First-principles data

| Formula | Space group | System | observed | Method | Remark | Result |
|---|---|---|---|---|---|---|
| YHBrI | P-6m2, hexagonal | - | - | r²SCAN50 | - | computed maximum gap around the Fermi energy 6.450 eV; computed energy gap between occupied and unoccupied states 6.450 eV |
| Tl2HSI | P4mm, tetragonal | As_S defect, 1 in 6 | - | r²SCANh | - | computed maximum gap around the Fermi energy 1.087 eV; computed energy gap between occupied and unoccupied states 0.000 eV; total magnetic moment per cell 1 Bohr magnetons; largest atomic spin magnetic moment 0.284 Bohr magnetons |
| La2CrO6 | C2/c | - | band gap 2.39 eV (powder, diffuse reflectance absorption edge) | optB88-vdW | - | computed maximum gap around the Fermi energy 2.383 eV; computed energy gap between occupied and unoccupied states 2.383 eV |
| TeI4 | P-1, triclinic | Se_I defect (1-fold site), 1 in 24 | - | SOGGA | - | computed maximum gap around the Fermi energy 0.921 eV; computed energy gap between occupied and unoccupied states 0.000 eV |
| Ag6SiSO8 | I41/amd, tetragonal | - | - | AM05 | - | computed maximum gap around the Fermi energy 0.944 eV; computed energy gap between occupied and unoccupied states 0.139 eV |
| Hg2Zn2OF6 | Fd-3m, cubic | neutral V_O defect, 44-atom cell | - | DD-RSH-CAM | - | computed maximum gap around the Fermi energy 4.326 eV; computed energy gap between occupied and unoccupied states 4.326 eV |
| β-cristobalite SiO2 | I-42d | Se substituting for O, 1 in 16 | SiO2 (P3221): optical gap 8.5 eV (the onset of absorption, not the exciton's peak, at 80 K, by optical absorption, on a single crystal) | DFT-HSE06 | - | computed maximum gap around the Fermi energy 5.497 eV; computed energy gap between occupied and unoccupied states 5.497 eV |
| InAlPAs | P-4m2, tetragonal | - | - | DFT-HSE06 | - | computed maximum gap around the Fermi energy 1.961 eV; computed energy gap between occupied and unoccupied states 1.961 eV |
| AgC2N2H4S | P-1 | - | - | HISS | - | computed maximum gap around the Fermi energy 4.734 eV; computed energy gap between occupied and unoccupied states 4.734 eV |
| MgCd4Se2Te3 | Cm, monoclinic | neutral V_Se defect (site 2 of 2), 30-atom cell | - | DFT-HSE06 | - | computed maximum gap around the Fermi energy 1.310 eV; computed energy gap between occupied and unoccupied states 1.310 eV |
| magnesium indium chromium sulfide (Mg2InCr3S8) | R-3m, rhombohedral | - | - | DFT-PBEsol | not the ground state | computed maximum gap around the Fermi energy 0.396 eV; computed energy gap between occupied and unoccupied states 0.396 eV |
| stannite Cu2ZnSiTe4 | I-42m, tetragonal | Ga_Cu defect, 1 in 8 | undoped Cu2ZnSiTe4 (tetragonal, I-42m): band gap 1.47 eV | DFT-HSE06 | - | computed maximum gap around the Fermi energy 0.727 eV; computed energy gap between occupied and unoccupied states 0.000 eV |
| barium strontium telluride (BaSrTe2) | P4/mmm, tetragonal | - | - | DFT-r2SCAN | - | computed maximum gap around the Fermi energy 2.051 eV; computed energy gap between occupied and unoccupied states 2.051 eV |
| ZnAl2Te4 | I-4 | Hg substituting for Zn, 1 in 5 | - | DD-PBE0 | - | computed maximum gap around the Fermi energy 2.241 eV; computed energy gap between occupied and unoccupied states 2.241 eV |
| gallium aluminum arsenide (Ga2Al3As5) | C2, monoclinic | neutral V_Al defect (site 2 of 2), 40-atom cell | - | DFT-HSE06 | - | computed maximum gap around the Fermi energy 1.212 eV; computed energy gap between occupied and unoccupied states 0.442 eV; total magnetic moment per cell 3 Bohr magnetons; largest atomic spin magnetic moment 0.329 Bohr magnetons |
| SnPt4S10 | P-1 | In substituting for Pt (site 2 of 2), 1 in 8 | - | rVV10 | - | computed maximum gap around the Fermi energy 0.447 eV; computed energy gap between occupied and unoccupied states 0.000 eV |